{"compound": "CsCdInP2", "space_group": "C2/m", "system": "Se_P (3-fold site), substitution level 1/12", "method": "MACE-MPA-0 (machine-learned potential)", "energy of substitution [eV]": -1.11}
{"compound": "HfPo", "space_group": "P63/mmc", "method": "PBEsol", "cell volume per atom [A^3/atom]": 24.6, "expt.": "volume 23.95 Å³/atom (diffraction)"}
{"compound": "Y4AgIn", "space_group": "P4/mmm", "method": "PBEsol", "density of electronic states g(E) within roughly 0.4 eV on either side of the Fermi level [states/eV per atom]": 1.188}
{"compound": "CuTiGe", "space_group": "Pnma", "system": "As_Ge, doped with 25% arsenic", "method": "MS-PBEl", "density of electronic states g(E) within roughly 0.4 eV on either side of the Fermi level [states/eV per atom]": 0.602}
{"compound": "Zn3In", "system": "film with its surfaces parallel to the (001) planes, t ≈ 8 Å, outermost In atoms replaced with Cd", "method": "HSE12s", "computed electronic band gap [eV]": 0.00}
{"compound": "Mg11MnB4N12", "space_group": "Amm2", "system": "far configuration", "method": "r2SCAN", "computed widest band gap in the vicinity of the Fermi level [eV]": 0.686, "computed gap between the highest occupied and lowest unoccupied levels [eV]": 0.686}
{"compound": "CdZn5S4Se2", "space_group": "Pm", "method": "r2SCAN", "length of lattice vector a [Å]": 6.808, "unit-cell parameter b [Å]": 3.924, "lattice parameter c [Å]": 9.656}
{"compound": "Ta3WMo", "space_group": "C2/m", "system": "(110) surface, 8.6 Å film", "method": "PBEsol", "work function Φ [eV]": 4.35}
{"compound": "In12SeS3", "space_group": "R-3m", "method": "PBEsol", "formation energy from the elements [eV/atom]": -0.21}
{"compound": "NaAgAlBS4", "space_group": "C2", "method": "HSE06", "onset energy of strong light absorption (abs. coeff. 10/μm) [eV]": 4.252, "power reflection coefficient at 589 nm [%]": 16.97, "refractive index at 589 nm": 2.401, "imaginary part of the refractive index at 589 nm": 0.000, "refractive index at 193 nm": 2.936, "imaginary part of the refractive index at 193 nm": 1.592}
{"compound": "Ti2WCr3", "space_group": "P4/mmm", "method": "r2SCAN", "bulk modulus K [GPa]": 155}
{"compound": "ScAlO3 perovskite", "space_group": "Pnma", "system": "Se substituting for Al, 1 in 8", "method": "LDA", "remark": "doubtful", "computed widest band gap in the vicinity of the Fermi level [eV]": 1.918}